Lu5GaS9 (P-1): calculated and measured properties

Volume: calculated: r2SCAN 23.92 Å³/atom | expt.: 23.80 Å³/atom (293 K, diffraction)